When tetragonal Sc2Zn (space group I4/mmm, tetragonal) (lattice fixed to that of Hf2Zn) is calculated with TPSS, the average DOS within approximately ±0.2 eV of the Fermi level is 1.342 states/eV per atom and the mean Fermi velocity ⟨vF⟩ is 1.877 10⁵ m/s.
We ran DFT (r2SCAN) on monoclinic CaMg3H4P4 (space group P2, monoclinic) (remark: doubtful: it relaxed to a cell whose proportions differ from the given one's by over 8%) and found that its lowest ω_opt(Γ) (< 0 if imaginary) is 96.36 cm^-1.
We ran mBEEF on Be6S5O (space group P31m) (+1.6% biaxial strain in the (0001) plane, other dimensions held) and found that its E(ε) − E(0) is 5.424 meV/atom and its avg. in-plane stress (+ = tension) is 4.262 GPa.
When tetragonal YAu4CuGa2 (space group P4/mmm, tetragonal) is calculated with DFT (r2SCAN), the volume per atom is 17.8 Å³ per atom.
When 2H-molybdenum ditelluride is calculated with HSE03, the calculated minimum direct band gap is 1.270 eV. In the lab, it shows a smallest direct gap of 1.06 eV (spectroscopic ellipsometry).
We ran BLYP on rhombohedral MnZrF6 (manganese hexafluorozirconate) (space group R-3, rhombohedral) and found that its calculated Eg is 2.27 eV.
When triclinic AgMnInS3 (space group P1, triclinic) (+2% biaxial (001) strain at constant perpendicular cell length) is calculated with GW (G0W0 from r2SCAN), the calculated Eg is 1.48 eV.
When monoclinic P2Te5 (space group C2/m, monoclinic) is calculated with r2SCAN+D3(BJ), the volume per atom is 29.4 Å³ per atom.
When hexagonal ZrCuIn (space group P6_3mc, hexagonal) (lattice fixed to that of ZrAuIn) is calculated with rev-vdW-DF2, the calculated Eg is 0.00 eV.
When cubic Mg3ZnTe4 (space group P-43m, cubic) (ε_biax = +1.5% in the (111) plane) is calculated with DFT (PBEsol), the volume per atom is 32.5 Å³ per atom.
We ran GFN1-xTB (tight binding) on trigonal Ga3P2As (space group P3m1, trigonal) (-2.25% biaxial (0001) strain at constant perpendicular cell length) and found that its E(ε) − E(0) is 12.27 meV/atom and its avg. in-plane stress (+ = tension) is -3.929 GPa.
We ran SCAN on ScNbSe4 (space group C2/m) (remark: doubtful: it includes the strain energy of another functional's geometry) and found that its E_form is -1.06 eV per atom.
When rhombohedral HgMg4STe4 (space group R3m, rhombohedral) is calculated with DFT (PBEsol), the hole effective mass mh* harmonically averaged over directions is 0.202 m₀, the Voigt–Reuss–Hill shear modulus is 12.60 GPa, the E_Hill is 34.19 GPa, the elastic stiffness coefficient c11 is 60.15 GPa and the elastic stiffness coefficient c12 is 30.89 GPa.
When rhombohedral Cd5Mg3Se4Te4 (space group R3m, rhombohedral) is calculated with HSEsol, the calculated Eg is 1.22 eV.
When tetragonal Mg2CdZnS4 (space group I-42m, tetragonal) is calculated with DFT (PBEsol), the compression modulus is 63 GPa.
We ran r2SCAN+D3(BJ) on antiperovskite Sc3InN ([111] axis strained uniaxially by -1%) and found that its average DOS within approximately ±0.2 eV of the Fermi level is 0.461 states/eV per atom, its E(ε) − E(0) is 1.228 meV/atom and its uniaxial stress (+ tensile, − compressive) is -2.279 GPa.
When cubic TiCu3 (space group Fm-3m, cubic) is calculated with DFT (PBEsol), the compression modulus is 161 GPa.
We ran rVV10 on monoclinic Hf2GeS4Se2 (space group Cm, monoclinic) ([010] axis strained uniaxially by -0.5%) and found that its lowest ω_opt(Γ) (< 0 if imaginary) is -50.81 cm^-1.
When monoclinic GeBiF5 (space group C2/c, monoclinic) is calculated with WC, the hole effective mass mh* harmonically averaged over directions is 0.628 m₀.
We ran hybrid DFT (HSE06) on trigonal SrZn2Ge2 (space group P-3m1, trigonal) (lattice fixed to that of SrSn2Ge2) and found that its calculated Eg is 0.00 eV. Experimentally, unstrained SrZn2Ge2 (I4/mmm) has a band gap of 0 eV (metallic, no gap).
When tetragonal Zr2MoAu (space group P4/mmm, tetragonal) is calculated with AM05, the E_form is -0.35 eV per atom.
When In2AlGaN2Sb2 (space group Pm) is calculated with PET-OMat-S (machine-learned potential), the E_form is -0.05 eV per atom.
We ran DFT (LDA) on LiAl2S3I (space group Cm) (remark: doubtful: it includes the strain energy of another functional's geometry) and found that its E_form is -1.23 eV per atom.
When tetragonal CuHg2AlSe4 (space group I-42m, tetragonal) is calculated with hybrid DFT (HSE06), the calculated Eg is 0.91 eV.
We ran r2SCAN+rVV10 on rhombohedral GeSbTe3 (space group R3m, rhombohedral) ([1-100] axis strained uniaxially by -2.4%) and found that its calculated Eg is 0.00 eV.
When SrNbNO2 (space group P4mm) is calculated with hybrid DFT (HSE06), the calculated minimum direct band gap is 3.513 eV. In the lab, SrNbNO2 (perovskite, I4/mcm) shows a band gap of 1.8 eV (powder, UV-vis diffuse reflectance spectroscopy).
We ran hybrid DFT (HSE06) on VSb2 (space group I4/mcm) (-3% biaxial strain in the (110) plane, other dimensions held) (remark: without LO-TO splitting) and found that its ω_max(Γ) is 306 cm^-1.
When hexagonal CsBaCO3F (space group P-6m2, hexagonal) is calculated with DFT (r2SCAN), the static relative permittivity is 8.1.
When tetragonal Nb3Au2 (space group I4/mmm, tetragonal) is calculated with DFT (LDA), the volume per atom is 17.1 Å³ per atom. Experiment gives it a volume of 17.34 Å³/atom (diffraction).
When tetragonal Ag2SI4 (space group I4/m, tetragonal) is calculated with DFT (r2SCAN), the static relative permittivity is 18.4.
When orthorhombic BeZn2Te3 (space group Cmc2_1, orthorhombic) is calculated with DFT (r2SCAN) (remark: without LO-TO splitting), the ω_max(Γ) is 445 cm^-1.
When orthorhombic TeSe3O8 (space group Ama2, orthorhombic) is calculated with SCAN+rVV10, the calculated Eg is 3.38 eV.